Simulation summary

K2HgSnSe4 in I-42m, Au substituting for Hg, 1 in 4; HSE06 hybrid DFT; ΔE_sub 1.64 eV
CaLa2Ir in R3m, no. 160, strontium-for-lanthanum substitution (Sr_La) (site 1 of 2), 1/14 substitution; r2SCAN meta-GGA; average DOS within approximately ±0.4 eV of the Fermi level 0.929 states/eV per atom
CrGaAl2 in I4/mmm, Sb substituting for Cr, 1 in 8; r2SCAN+rVV10 (remark: doubtful: it includes the strain energy of another functional's geometry); ΔE_sub 3.11 eV
Au3Ag2In2 in C2/m, no. 12; GGA-PBEsol; smallest interatomic separation 2.763 Å
(11-20) PdSnSe2 surface in R-3m, no. 166, 5.9-Å-thick slab; GGA-PBEsol; computed band gap 0.00 eV
In3Ga2P5 in I-4m2; r2SCAN meta-GGA; volume per atom 23.4 Å³ per atom
CsRb4Br5 in I4/mmm, (001) surface, 17.3 Å film; GGA-PBEsol; surface energy 0.11 J/m2
TiNb2Ge6 in C222, (001) surface, 20.3 Å film; HSE06 hybrid DFT; workfunction 4.17 eV
In2GaAlN4 in I-4, no. 82, cadmium-for-indium substitution (Cd_In) (site 1 of 2), with 25% cadmium; r2SCAN meta-GGA; total magnetic moment per cell 1 Bohr magnetons; maximum local spin moment 0.231 Bohr magnetons
Sr2MgBi2 in Cmc21, (110) surface, 18.8 Å film; r2SCAN meta-GGA; surface energy 0.76 J/m2
(110) MgScZr2 surface in P4mm, no. 99, 8.9-Å-thick slab; MVS; average DOS within approximately ±0.2 eV of the Fermi level 1.288 states/eV per atom
(010) La3PtCu surface in C2/m, no. 12, 4.0-Å-thick slab; r2SCAN meta-GGA; mean distance to the closest neighbouring atom 2.742 Å; separation of the film's two opposite outermost atomic planes 3.003 Å; smallest interatomic separation 2.511 Å
MgScS2 in R-3m, no. 166; mBEEF; average DOS within approximately ±0.2 eV of the Fermi level 0.432 states/eV per atom; average electron speed at the Fermi level 4.502 10⁵ m/s
RhSn4 in I41/acd, no. 142; WC (remark: doubtful); average DOS within approximately ±0.4 eV of the Fermi level 0.387 states/eV per atom
TaW2Mo in Imm2, (010) surface, 6.7 Å film; optB86b-vdW; workfunction 4.90 eV
(100) NaLi2CrO4 surface in I-42m, no. 121, 5.0-Å-thick slab; HSE06 hybrid DFT; computed band gap 2.68 eV
Te4O9 in R-3; RS-DDH; computed widest band gap in the vicinity of the Fermi level 3.919 eV; computed highest occupied to lowest unoccupied eigenvalue gap 3.919 eV
SrAl4O7 in C2/c, no. 15, hafnium-for-strontium substitution (Hf_Sr), 1/4 substitution; r2SCAN meta-GGA (remark: doubtful: the result may have an error that comes from the set-up or the analysis); average of the 7 shortest interatomic distances from the doping site 2.365 Å
Mg2Cd4SSe5 in P1; SevenNet-0 (machine-learned potential); bulk elastic modulus 45 GPa
AgBSe2, Ge substituting for B in a sheet, 1 in 8; r2SCAN+D3(BJ); VBM depth below vacuum 5.32 eV
(010) SrMgAgAl2 surface in Imm2, no. 44, 6.8-Å-thick slab; AM05; average DOS within approximately ±0.2 eV of the Fermi level 0.671 states/eV per atom
Ge2Si7C in Imm2, Sn substituting for Ge (next to 2 C and 2 Si), 25% Sn; HSE06 hybrid DFT; computed widest band gap in the vicinity of the Fermi level 0.276 eV; computed highest occupied to lowest unoccupied eigenvalue gap 0.276 eV
Cu4ZrS4 in I-42m, no. 121; DFT-LDA; hole effective mass (harmonic mean over directions) 1.500 m₀
delafossite CuGaO2 in R-3m, Mn substituting for Cu, 14.3% Mn; HSE06 hybrid DFT; computed widest band gap in the vicinity of the Fermi level 1.038 eV; computed highest occupied to lowest unoccupied eigenvalue gap 0.404 eV; total magnetic moment per cell 4 Bohr magnetons; maximum local spin moment 3.723 Bohr magnetons [experiment: undoped CuGaO2 (R-3m): band gap 2.55 eV (powder, optical absorption)]